In experiments on BiSBr (Pnma), a = 8.02, b = 4.01, c = 9.7 Å (diffraction, on the paper's own axes) and the density is 6.83 g/cm³ (298 K, X-ray). PBE+D3(BJ) gives demicheleite-(Br) (BiSBr) a lattice constant a of 8.156 Å, a b-axis lattice constant of 4.054 Å, a lattice parameter c of 9.717 Å, a density of 6.635 g cm⁻³, an average nearest-neighbor distance of 2.768 Å and a d_min(Bi–first shell) of 2.629 Å. PBEsol predicts that Pt3Ge2 (Cmcm) has a lattice constant a of 3.457 Å, a b-axis lattice constant of 12.17 Å, a lattice parameter c of 7.597 Å, a density of 15.18 g cm⁻³, an average nearest-neighbor distance of 2.558 Å and a d_min(Pt–first shell) of 2.546 Å. PBE predicts that Ni2Cu5 (C2/m, #12) (-3% equibiaxial strain in (001)) has a lattice constant a of 7.768 Å, a b-axis lattice constant of 3.501 Å, a lattice parameter c of 5.908 Å, a density of 9.105 g cm⁻³, an average nearest-neighbor distance of 2.468 Å and a d_min(Ni–first shell) of 2.463 Å. r2SCAN gives Nb4TiCN4 (R3m, #160) (at p = 5 GPa) a lattice constant a of 3.081 Å, a lattice parameter c of 38.15 Å, a density of 7.746 g cm⁻³, an average nearest-neighbor distance of 2.163 Å, a d_min(Nb–first shell) of 2.158 Å and a d_max from Nb to its first coordination shell of 2.247 Å. PBEsol predicts that La4FeCuO8 (Cmmm, #65) (-0.8% equibiaxial strain in (010)) has a lattice constant a of 5.571 Å, a b-axis lattice constant of 12.58 Å, a lattice parameter c of 5.572 Å, a density of 6.827 g cm⁻³, an average nearest-neighbor distance of 2.157 Å and a d_min(Fe–first shell) of 1.874 Å. PBE predicts that LiTl2InF6 (Fm-3m) has a lattice constant a of 8.576 Å, a density of 6.788 g cm⁻³, an average nearest-neighbor distance of 2.306 Å, a d_min(In–first shell) of 2.119 Å and a d_max from In to its first coordination shell of 2.119 Å. r2SCAN gives ordered GaP0.375As0.625 (Amm2, #38) a lattice constant a of 3.948 Å, a b-axis lattice constant of 15.79 Å, a lattice parameter c of 11.17 Å, a density of 4.891 g cm⁻³ and an average nearest-neighbor distance of 2.397 Å. Measurements on unstrained LiBr (rock-salt, Fm-3m) find a density of 3.46 g/cm³. PBEsol gives wurtzite LiBr ([1-100] axis strained uniaxially by -3%) a lattice constant a of 4.061 Å, a lattice parameter c of 6.662 Å, a density of 2.966 g cm⁻³, an average nearest-neighbor distance of 2.503 Å, a d_min(Li–first shell) of 2.503 Å and a d_max from Li to its first coordination shell of 2.518 Å. PBEsol predicts that EuSrTi2O6 (I-42m, #121) has a lattice constant a of 5.456 Å, a lattice parameter c of 7.842 Å, a density of 6.136 g cm⁻³, an average nearest-neighbor distance of 2.073 Å, a d_min(Eu–first shell) of 2.506 Å and a d_max from Eu to its first coordination shell of 3.009 Å. PBEsol predicts that PbTi2SnO6 (P4/mmm, #123) (at p = 3 GPa) has a lattice constant a of 3.888 Å, a lattice parameter c of 7.774 Å, a density of 7.316 g cm⁻³, an average nearest-neighbor distance of 2.101 Å, a d_min(Sn–first shell) of 2.735 Å and a d_max from Sn to its first coordination shell of 2.749 Å. PBE predicts that YScAlN3 (C2/m, #12) ([001] axis strained uniaxially by +1.2%) has a lattice constant a of 10.54 Å, a b-axis lattice constant of 3.204 Å, a lattice parameter c of 9.169 Å, a density of 4.797 g cm⁻³, an average nearest-neighbor distance of 2.160 Å and a d_min(Y–first shell) of 2.316 Å. PBEsol gives a nanosheet of CrTaSe4 (uniaxial Δa/a_0 = +1.6%, with a the shortest lattice vector) a lattice constant a of 3.501 Å, a b-axis lattice constant of 5.852 Å, an average nearest-neighbor distance of 2.499 Å, a z_max − z_min of the atomic positions of 3.193 Å, a d_min(Ta–first shell) of 2.549 Å and a d_max from Ta to its first coordination shell of 2.581 Å. PBEsol predicts that Mg2SnGeN4 (Pc) (-1% uniaxial strain along [001]) has a lattice constant a of 5.320 Å, a b-axis lattice constant of 5.730 Å, a lattice parameter c of 8.497 Å, a density of 4.812 g cm⁻³, an average nearest-neighbor distance of 1.939 Å and a d_min(Mg–first shell) of 2.045 Å. PBE gives Pb5STe4 (I4/mmm) (+0.75% biaxial strain in the (001) plane) a lattice constant a of 4.617 Å, a lattice parameter c of 32.23 Å, a density of 7.628 g cm⁻³, an average nearest-neighbor distance of 3.153 Å, a d_min(Pb–first shell) of 2.978 Å and a d_max from Pb to its first coordination shell of 3.385 Å. PBE predicts that BiSbO4 (P-4m2) (at 4 GPa) has a lattice constant a of 3.652 Å, a lattice parameter c of 5.772 Å, a density of 8.513 g cm⁻³, an average nearest-neighbor distance of 2.172 Å, a d_min(Sb–first shell) of 2.069 Å and a d_max from Sb to its first coordination shell of 2.069 Å. PBE predicts that CdHgSeTe (R3m) has a lattice constant a of 4.553 Å, a lattice parameter c of 22.28 Å, a density of 6.471 g cm⁻³, an average nearest-neighbor distance of 2.752 Å, a d_min(Se–first shell) of 2.716 Å and a d_max from Se to its first coordination shell of 2.742 Å. PBE gives B2PN (P-4m2, #115) (at p = 2 GPa) a lattice constant a of 2.897 Å, a lattice parameter c of 4.144 Å, a density of 3.179 g cm⁻³, an average nearest-neighbor distance of 1.735 Å and an average B-site bond length (4 nearest neighbors) of 1.787 Å. As measured, unstrained SiC (19H, P3m1) has a = 3.08, c = 47.85 Å. As measured, unstrained SiC (phase not stated) has a density of 3.21 g/cm³ (300 K). PBEsol gives 18H-SiC (-1% equibiaxial strain in (11-20)) a lattice constant a of 3.060 Å, a lattice parameter c of 44.91 Å, a density of 3.269 g cm⁻³, an average nearest-neighbor distance of 1.872 Å, a d_min(Si–first shell) of 1.871 Å and a d_max from Si to its first coordination shell of 1.881 Å. When Rb2Se3 (Cmc21) is measured, a = 7.856, b = 10.858, c = 7.977 Å (diffraction, on the paper's own axes). PBEsol gives Rb2Se3 (Cmc21, #36) ([010] axis strained uniaxially by -2.25%) a lattice constant a of 7.652 Å, a b-axis lattice constant of 10.74 Å, a lattice parameter c of 7.772 Å, a density of 4.242 g cm⁻³, an average nearest-neighbor distance of 2.798 Å and a d_min(Rb–first shell) of 3.338 Å. rev-vdW-DF2 predicts that Bi2Te (P4/nmm, #129) has a lattice constant a of 3.945 Å, a lattice parameter c of 12.16 Å, a density of 9.571 g cm⁻³ and an average nearest-neighbor distance of 3.220 Å. PBEsol predicts that Cs2TlBiCl6 (Fm-3m) has a lattice constant a of 11.30 Å, a density of 4.105 g cm⁻³ and an average nearest-neighbor distance of 2.978 Å. PBEsol gives Co2Pt3PdSi3 (Amm2, #38) a lattice constant a of 3.482 Å, a b-axis lattice constant of 11.08 Å, a lattice parameter c of 6.260 Å, a density of 12.29 g cm⁻³, an average nearest-neighbor distance of 2.377 Å and a d_min(Pd–first shell) of 2.359 Å. When BN (F-43m) is measured, a = 3.615 Å (zincblende, 298 K) and the density is 3.47 g/cm³ (zinc blende (c-BN)). r2SCAN gives BN (F-43m) a lattice constant a of 3.610 Å, a density of 3.505 g cm⁻³, an average nearest-neighbor distance of 1.563 Å, a d_min(B–first shell) of 1.563 Å and a d_max from B to its first coordination shell of 1.563 Å. In experiments on unstrained CuGaSe2 (chalcopyrite, I-42d), a = 5.618, c = 11.01 Å (298 K) and the density is 5.56 g/cm³. PBE predicts that chalcopyrite CuGaSe2 (+2% equibiaxial strain in (001)) has a lattice constant a of 5.801 Å, a lattice parameter c of 11.03 Å, a density of 5.212 g cm⁻³, an average nearest-neighbor distance of 2.463 Å, a d_min(Ga–first shell) of 2.488 Å and a d_max from Ga to its first coordination shell of 2.488 Å.